Calculated properties

| Compound | Symmetry | Case | Method | Remark | Result | measured |
|---|---|---|---|---|---|---|
| As2 Ni1 Tm2 | P6₃/mmc | - | DFT-HSE06 | - | intrinsic carrier density at 300 K 6.4e+20 cm⁻³; intrinsic carrier density at 600 K 7e+20 cm⁻³; intrinsic carrier density at 900 K 7.8e+20 cm⁻³ | - |
| Ba3 O9 Sb2 Sr1 | P-1 | - | DFT-r2SCAN | - | NN Sb–O separation 1.93 Å; NN Sr–O separation 2.37 Å; NN Ba–O separation 2.65 Å | - |
| bismuth niobate (BiNbO₄) | C2 | - | DFT-r2SCAN | has imaginary modes; without LO-TO splitting | ω_max(Γ) 732 cm^-1 | BiNbO4 (Pnna): highest zone-centre phonon = 894 cm⁻¹ (powder, Raman scattering at room temperature) |
| Zn3CoFe8O16 | P-4m2 | at 600 K | r2SCAN+U | - | lattice contribution to the thermal conductivity 8.9 W/m·K; isotopically pure κph 8.9 W/m·K; lattice thermal conductivity at a grain size of 100 nm 5.1 W/m·K; phononic thermal diffusivity 2.5 mm²/s; ρc_v 3.59 MJ/(m³ K); heat-capacity-weighted anharmonic phonon linewidth as a percentage of frequency 4.3 | - |